1. AgP$_{3}$O$_{8}$ [C2/m]: MACE-MPA-0 (machine-learned potential) V/N 13.3 Å^3/atom
2. PrCuSb$_{2}$ [P4/nmm]: r2SCAN V/N 24.3 Å^3/atom
3. Sc$_{2}$ZrCo$_{3}$ [P4/mmm]: r2SCAN V/N 15.9 Å^3/atom
4. Pd$_{6}$Ag$_{7}$Hg [C2]: BEEF-vdW V/N 17.5 Å^3/atom
5. Ni3CoPt2 [Pm]: EAM (force field) V/N 11.9 Å^3/atom
6. Fe$_{4}$AsPO$_{11}$ [P1]: r2SCAN (remark: not the ground state) V/N 11.0 Å^3/atom
7. Nb10C7 [C2/m]: MACE-MPA-0 (machine-learned potential) V/N 13.0 Å^3/atom
8. Pd5S2 [C2/c]: PET-OMAD-S (machine-learned potential) V/N 14.7 Å^3/atom
9. Sc$_{3}$Pd$_{2}$Zn$_{3}$ [P-62m]: r2SCAN V/N 18.0 Å^3/atom
10. TiNbCo2Pt2Al2 [C222]: MACE-MPA-0 (machine-learned potential) V/N 14.2 Å^3/atom
11. KYO2 [P63/mmc]: PET-OMat-S+D3(BJ) (machine-learned potential) V/N 15.9 Å^3/atom
12. Sr$_{2}$CuO$_{2}$Br [R-3m]: PET-OMat-S (machine-learned potential) V/N 22.9 Å^3/atom; vs observed: volume = 22.21 Å³/atom (diffraction)